In experiments on Ce3Pd3Bi4 (I-43d), a = 10.058 Å (cubic Y3Sb4Au3 type, XRD).
Q: What does RPBE give for Ce3Pd3Bi4 in No. 220?
A: The cell parameter a is 10.165 angstrom.

In the lab, TiPd (Pmma) shows a = 4.55 Å (powder, X-ray diffraction, on the paper's own axes).
Task: estimate the r²SCAN+D4 result for orthorhombic TiPd martensite.
Answer: cell parameter a 4.495 angstrom, b 2.833 angstrom and c 4.846 angstrom

Experiment gives AgCl (Fm-3m) a = 5.55 Å.
Q: What does revPBE give for rock-salt AgCl in Fm-3m?
A: The cell parameter a is 5.722 angstrom.

Task: estimate the r²SCANh result for EuCdGeS4 in Ama2.
Answer: cell parameter a 10.298 angstrom, b 10.212 angstrom and c 6.461 angstrom

As measured, Cu2MnAl (Fm-3m) has a = 5.937 Å (L2_1 Heusler).
Q: What does HSE06+D3 give for Cu2MnAl Heusler alloy?
A: The cell parameter a is 5.897 angstrom.

In the lab, Li3N (P6/mmm) shows a = 3.66, c = 3.88 Å (C32 type (approximately)).
Task: estimate the vdW-DF3-opt2 result for alpha-Li3N.
Answer: cell parameter a 3.612 angstrom and c 3.850 angstrom

As measured, HgSe (F-43m) has a = 6.07 Å (zinc blende, 300 K).
Q: What does PBE0 give for tiemannite (HgSe)?
A: The cell parameter a is 6.174 angstrom.

Experimentally, AgBiP2Se6 (R-3) has a = 6.652, c = 39.615 Å (single crystal, 298 K, single-crystal X-ray diffraction).
Task: estimate the B3LYP result for AgBiP2Se6 in No. 148 (remark: it relaxed far from the starting structure).
Answer: cell parameter a 6.905 angstrom and c 70.322 angstrom

When HfNiSn (F-43m) is measured, a = 6.08 Å (half-Heusler, synchrotron powder XRD).
Q: What does r2SCAN give for half-Heusler HfNiSn in No. 216?
A: The cell parameter a is 6.077 angstrom.

In the lab, K3B6O10Cl (R3m) shows a = 10.062, c = 8.836 Å (X-ray diffraction).
Q: What does LDA give for K3B6O10Cl in No. 160?
A: The cell parameter a is 9.938 angstrom and the c is 8.692 angstrom.

As measured, Ni3Al (Pm-3m) has a = 3.577 Å (L1_2, powder, 298 K, annealed, X-ray diffraction).
Task: estimate the r²SCAN+D3 result for γ′-Ni3Al in Pm-3m.
Answer: cell parameter a 3.507 angstrom

Task: estimate the HSEsol result for Hg7InS6Cl5 in P-1.
Answer: cell parameter a 7.380 angstrom, b 10.555 angstrom, c 13.760 angstrom, unit cell angle ∠(b, c) 109.49 deg, lattice parameter β 105.38 deg and angle between the a and b axes 93.31 deg

Experimentally, ThN (Fm-3m) has a = 5.159 Å (fcc).
Task: estimate the revPBE result for rock salt ThN.
Answer: cell parameter a 5.191 angstrom

As measured, Tl2O3 (Ia-3) has a = 10.59 Å (D5_3 (bixbyite type), diffraction).
Task: estimate the r²SCAN+D3 result for cubic Tl2O3.
Answer: cell parameter a 10.575 angstrom

Experimentally, RhSb3 (Im-3) has a = 9.229 Å (skutterudite, 300 K, powder XRD Rietveld).
Task: estimate the MS2 result for RhSb3 in No. 204.
Answer: cell parameter a 9.270 angstrom

As measured, Ca2Ge (Pnma) has a = 7.734, b = 4.834, c = 9.069 Å (diffraction, on the paper's own axes).
Task: estimate the LAK result for Ca2Ge in Pnma.
Answer: cell parameter a 7.667 angstrom, b 4.858 angstrom and c 9.053 angstrom

Experimentally, Ce2O3 (P-3m1) has a = 3.88, c = 6.06 Å (D5_2 type, trigonal).
Task: estimate the rev-vdW-DF2 result for A-type Ce2O3.
Answer: cell parameter a 3.823 angstrom and c 5.999 angstrom

Task: estimate the HSEsol result for Rb2TeI6 in Fm-3m.
Answer: cell parameter a 11.534 angstrom

Experiment gives CePO4 (P21/c) b = 7.025 Å (powder X-ray diffraction, on the paper's own axes).
Task: estimate the vdW-DF3-opt2 result for monazite CePO4.
Answer: cell parameter a 6.470 angstrom, b 7.025 angstrom, c 8.213 angstrom and lattice parameter β 126.42 deg

When EuIn2As2 (P63/mmc) is measured, a = 4.207, c = 17.889 Å (single crystal, single-crystal X-ray diffraction).
Q: What does r²SCAN+D3 give for EuIn2As2 in No. 194?
A: The cell parameter a is 4.214 angstrom and the c is 17.763 angstrom.

In the lab, ScFe2 (P63/mmc) shows a = 4.974, c = 8.135 Å (300 K, powder XRD).
Q: What does r2SCAN give for C14 ScFe2 in No. 194?
A: The cell parameter a is 4.989 angstrom and the c is 8.134 angstrom.

Experimentally, SrBi2O6 (P-31m) has a = 5.541, c = 5.34 Å (diffraction).
Q: What does optB88-vdW give for SrBi2O6 in No. 162?
A: The cell parameter a is 5.644 angstrom and the c is 5.323 angstrom.

Task: estimate the HSEsol result for MgGa2S4 in No. 15.
Answer: cell parameter a 12.741 angstrom, b 22.480 angstrom, c 6.360 angstrom and lattice parameter β 108.55 deg

Experimentally, Ba2ZrS4 (I4/mmm) has a = 4.854, c = 15.911 Å (single crystal, 100 K, single-crystal X-ray diffraction).
Q: What does SCAN give for K2NiF4-type Ba2ZrS4?
A: The cell parameter a is 4.978 angstrom and the c is 15.804 angstrom.

Experiment gives Th2Se5 (Pbcn) a = 7.922, b = 10.716, c = 7.938 Å (diffraction, on the paper's own axes).
Task: estimate the revTPSS result for Th2Se5 in No. 60.
Answer: cell parameter a 7.965 angstrom, b 10.693 angstrom and c 7.968 angstrom

In the lab, Ca2MgSi2O7 (P-421m) shows a = 7.837, c = 5.011 Å (akermanite, powder, XRD Rietveld refinement).
Task: estimate the MS2 result for melilite-type Ca2MgSi2O7.
Answer: cell parameter a 7.819 angstrom and c 4.988 angstrom

In experiments on YN (Fm-3m), a = 4.894 Å (powder).
Q: What does vdW-DF-cx give for rock salt YN in No. 225?
A: The cell parameter a is 4.868 angstrom.

Q: What does LAK give for Bi2Mo3O12 in No. 14 (remark: it relaxed far from the starting structure)?
A: The cell parameter a is 7.586 angstrom, the b is 11.948 angstrom, the c is 11.898 angstrom and the lattice parameter β is 108.78 deg.

When TlCuSe2 (I-42d) is measured, a = 5.844, c = 11.65 Å (chalcopyrite, L.T., 298 K).
Q: What does r²SCAN+D4 give for TlCuSe2 in I-42d?
A: The cell parameter a is 5.866 angstrom and the c is 11.794 angstrom.

As measured, CeCo3B2 (P6/mmm) has a = 5.057 Å (298 K).
Q: What does LAK give for CeCo3B2 in No. 191?
A: The cell parameter a is 5.232 angstrom and the c is 2.953 angstrom.

Experiment gives CuBr (F-43m) a = 5.68 Å (cubic).
Task: estimate the RPBE result for γ-CuBr in F-43m.
Answer: cell parameter a 5.841 angstrom

Experiment gives La10OSe14 (I41/acd) a = 15.92, c = 21.065 Å (293 K, diffraction).
Q: What does BLYP give for La10OSe14 in No. 142?
A: The cell parameter a is 16.328 angstrom and the c is 21.686 angstrom.